Computed values

When K3BBi2 in C2/c, No. 15 is calculated with HSE06, the avg. 1NN shell distance (Bi site) is 2.161 Å. We ran HSE06 on CaCoSb2 in P4/nmm, No. 129 (at 6 GPa) and found that its D(E) averaged from about 0.2 eV below to about 0.2 eV above EF is 0.279 states/eV per atom, its spin polarization around the Fermi energy is 21.78 % and its largest local magnetic moment (spin contribution) is 1.838 μB. We ran HSE06 on NbCo4Pt in F-43m, No. 216 (remark: doubtful: it includes the strain energy of another functional's geometry) and found that its formation enthalpy is -0.23 eV atom⁻¹. When Ir3Al in I4/mcm (+2% biaxial strain in the (001) plane) is calculated with r2SCAN, the D(E) averaged from about 0.2 eV below to about 0.2 eV above EF is 0.756 states/eV per atom, the ΔE vs. the undeformed cell is 14.82 meV atom⁻¹ and the average in-plane stress (tensile positive) is 7.693 GPa. When CO2 in Pnma, No. 62 (at 2 GPa) is calculated with rVV10, the min. optical phonon freq. at Γ (imag. as negative) is 57.27 cm-1. When Nb2Mo5 in C2/m, No. 12 (-3% biaxial strain in the (001) plane) is calculated with r2SCAN, the cell parameter a is 9.803 Å, the b is 3.094 Å, the c-axis length is 7.312 Å, the mass density is 10.07 g/cm^3, the mean nearest-neighbour (NN) spacing is 2.680 Å and the distance from molybdenum to the closest atom in its first coordination shell is 2.651 Å. We ran r2SCAN on Sn2Ge6Se6TeS in Imm2, No. 44 and found that its mean atomic volume is 24.5 Å3/atom. We ran PBEsol on CoRu2Pd in P4/mmm, No. 123 and found that its formation enthalpy is 0.21 eV atom⁻¹. We ran HSE06 on Ba3ZnAs2O in P4/mmm and found that its computed Eg (direct) is 1.120 eV and its mh* (harmonic average over directions) is 0.331 m0. We ran PBEsol on Lu3NiAl3Ge2 in P-62m, No. 189 and found that its mean atomic volume is 17.8 Å3/atom. We ran r2SCAN on keatite (SiO2) in P43212 (remark: doubtful) and found that its mh* (harmonic average over directions) is 3.156 m0. We ran r2SCAN on tetragonal CsO2 in I4/mmm, No. 139 (remark: without LO-TO splitting) and found that its highest Γ-point phonon frequency is 1192 cm-1. Measurements on CsO2 (I4/mmm) find a highest zone-centre phonon of 1136 cm⁻¹ (single crystal, Raman). We ran r2SCAN on InAl2Ga2Sb5 in Cm, No. 8 (Imm2 order) and found that its mean atomic volume is 30.3 Å3/atom. We ran PET-MAD-S 1.6 (machine-learned potential) on Ti3NbAl2N2 in P3m1 and found that its stiffness matrix element C44 is 138.6 GPa, its ν (Hill average) is 0.192, its polycrystalline longitudinal sound velocity is 7.799 km/s, its transverse elastic wave velocity in the polycrystal is 4.817 km/s and its θD^el is 666.4 K. We ran r2SCAN on BaAg2GeS3Se in P21, No. 4 (-1% biaxial strain in the (100) plane) and found that its ΔE vs. the undeformed cell is 1.061 meV atom⁻¹ and its average in-plane stress (tensile positive) is -0.646 GPa. When CuAl2-type FeGe2 is calculated with r2SCAN (remark: doubtful), the mean atomic volume is 14.4 Å3/atom.